| compound | space group | case | theory | remark | result | experiment |
|---|---|---|---|---|---|---|
| vacancy-ordered double perovskite Cs2HfI6 | - | - | HSE06+D3 | - | theoretical direct band gap 2.98 eV; theoretical band gap with SOC 2.72 eV; density 5.37 g/cm3; formation energy with respect to competing phases -68 meV per atom | - |
| Ca9Ir | P-3m1, #164 | - | r2SCAN meta-GGA | the magnetic order is undecided | magnetization M 0.07 Bohr magnetons per atom | - |
| C40 VSi2 (11-21) | - | - | r2SCAN meta-GGA | - | E_surf 2.05 J/m² | - |
| Ta6Ni16Ge3Si4 | I4/mmm | (112) surface, no spin | r2SCAN meta-GGA | - | E_surf 2.36 J/m² | - |
| CsCaAu2As2 | P-3m1 | - | r2SCAN meta-GGA | - | magnetization M 0.00 Bohr magnetons per atom | - |
| ordered Ga0.75Al0.25P (001) | I-42m, #121 | - | r2SCAN meta-GGA | - | E_surf 1.24 J/m² | - |
| ThTaMoO6 | P2_1/c, #14 | - | r2SCAN+U+rVV10 | - | enthalpy of formation -3.16 eV atom⁻¹ | - |
| Hf3WC4 | R-3m, #166 | - | r2SCAN meta-GGA | - | enthalpy of formation -0.79 eV atom⁻¹ | - |
| VO(AsO4)·2H2O (010) | Pc, #7 | - | r2SCAN+rVV10 | - | VBM depth below vacuum (semi-local functional) 8.45 eV; electron affinity χ from a semilocal functional 5.86 eV | - |
| Ba3Ru2O7 | I4/mmm, #139 | - | r2SCAN meta-GGA | the magnetic order is undecided | magnetization M 0.34 Bohr magnetons per atom | - |
| RhCuZn2Sb2 (110) | I-42d, #122 | - | r2SCAN+rVV10 | - | E_surf 1.13 J/m² | - |
| Na2ZnSiSe3S | P1, #1 | - | r2SCAN+rVV10 | - | flatness of the Wulff construction 1.08; relative area of the most exposed facet family in the Wulff construction 24 %; Wulff shape sphericity Ψ 0.88 | - |
| Ca4VO5 | I4/m, #87 | - | r2SCAN+U | - | theoretical electronic band gap 2.51 eV | - |
| CuAu | I41/amd | (112) surface | the study of adsorption in HSE06 (starting from r2SCAN's structures) | - | energy of oxygen adsorption with the Heyd–Scuseria–Ernzerhof (HSE06) functional 2.07 eV; HSE06 adsorption energy of OH 0.61 eV; atomic oxygen adsorption energy minus OH adsorption energy with the HSE06 hybrid functional 1.47 eV | - |
| Pb3O4 | P4_2/mbc, #135 | - | r2SCAN meta-GGA | - | density 8.67 g/cm3; formation energy with respect to competing phases -26 meV per atom; E_coh 4.00 eV atom⁻¹ | density = 9100 kg/m³, or 9.1 g/cm³ (minium), cohesive energy = 3.3927 eV per atom (tetragonal, 0 K) |
| MgV2O6 | C2/c, #15 | - | r2SCAN meta-GGA | - | average surface energy γ_avg of the Wulff particle 0.45 J/m²; relative area of the most exposed facet family in the Wulff construction 68 %; flatness of the Wulff construction 1.16; elongation ratio of the Wulff shape 1.46; Wulff shape sphericity Ψ 0.81; E_f of a 5 nm nanoparticle -2.620 eV atom⁻¹ | - |
| Pb15MoS16 (211) | I4/mmm, #139 | - | r2SCAN+rVV10 | - | E_surf 0.44 J/m² | - |
| Cs2CuPdCl5 | P4/mmm | - | r2SCAN meta-GGA | - | magnetization M 0.00 Bohr magnetons per atom | - |
| PCl3 | Pnma, #62 | - | HSE06 hybrid DFT | - | theoretical direct band gap 4.99 eV | - |
| PdGe4O4 | F-43m | - | r2SCAN+rVV10 | - | density 3.59 g/cm3; formation energy with respect to competing phases 354 meV per atom; E_coh 4.58 eV atom⁻¹ | - |
| KGd2ONI2 | Cmme, #67 | - | r2SCAN+rVV10 | - | density 5.83 g/cm3; E_coh 5.06 eV atom⁻¹ | - |
| Cu2Mg7O9 | I4/mmm, #139 | - | r2SCAN+U | - | mean atomic volume 9.4 Å3/atom | - |
| ordered LaGa0.5Al0.5O3 | R-3, #148 | - | HSE06 hybrid DFT | - | enthalpy of formation -3.12 eV atom⁻¹ | - |
| ordered Nb2Se0.5S0.5 | P4mm, #99 | - | r2SCAN meta-GGA | - | mean atomic volume 18.6 Å3/atom | - |
| Co2Zn | P21/m | (001) surface, slab: large | RPBE | - | ΔE_O (RPBE) 0.41 eV | - |
| KSrCaNF2 | P-3m1, #164 | - | r2SCAN meta-GGA | - | mean atomic volume 17.5 Å3/atom | - |
| PbHfS3 | Pnma, #62 | - | r2SCAN+rVV10 | - | G 40 GPa; E-modulus 104 GPa | - |
| Ba3SnS5 | I4/mcm, #140 | - | r2SCAN meta-GGA | - | density 4.41 g/cm3; formation energy with respect to competing phases 28 meV per atom; E_coh 4.50 eV atom⁻¹ | - |
| CaZr3ON3 | Pm-3m, #221 | - | r2SCAN meta-GGA | - | enthalpy of formation -1.95 eV atom⁻¹ | - |
| Y2Sn3Te6 | C2/m, #12 | - | HSE06 hybrid DFT | - | theoretical electronic band gap 1.11 eV | - |
| SnS | P2_13, #198 | - | r2SCAN meta-GGA | - | ion-clamped dielectric constant (r²SCAN) 9.44 | SnS (Pnma): electronic permittivity = 19 (single crystal, along b, 300 K, oscillator fit to polarised far-infrared reflectivity) |
| Ag13Sb12O37 | R3, #146 | - | r2SCAN meta-GGA | - | enthalpy of formation -1.08 eV atom⁻¹ | - |